compound & space group & system & theory & remark & result & lab value \\
\hline
Cu2O & Pn-3m & -1.5% biaxial strain in the (001) plane & WC & - & volume 13 Å³/atom & unstrained Cu2O (Pn-3m): volume = 12.96 Å³/atom (diffraction) \\
BeHgS$_{2}$ & R3m, no. 160 & - & DFT (LDA) & - & volume 19 Å³/atom & - \\
HgMg$_{2}$SeTe$_{2}$ & I-4m2, no. 119 & - & PET-OMAD-S (machine-learned potential) & without LO-TO splitting & highest zone-center phonon 271 cm-1 & - \\
In2PSb & P-4m2 & - & DFT (LDA) & - & bulk modulus 58 GPa & - \\
AlBP$_{2}$ & P-4m2, no. 115 & (110)-plane biaxial strain: -1.5% & DFT-PBE & - & lowest optical phonon at the zone centre (negative if imaginary) 185.2 cm⁻¹ & - \\
ZnCd$_{2}$S$_{3}$ & I-4m2, no. 119 & - & DFT-PBEsol & without LO-TO splitting & highest zone-center phonon 304 cm-1 & - \\
cubic antiperovskite K$_{3}$OI & - & at p = 6 GPa & PBEsol+D3(BJ) & - & hole mass (harmonic mean over directions) 1.035 m_e & - \\
AgGaTe2 & I-42d & - & DFT-PBE & - & volume 32 Å³/atom & volume = 29.51 Å³/atom (diffraction) \\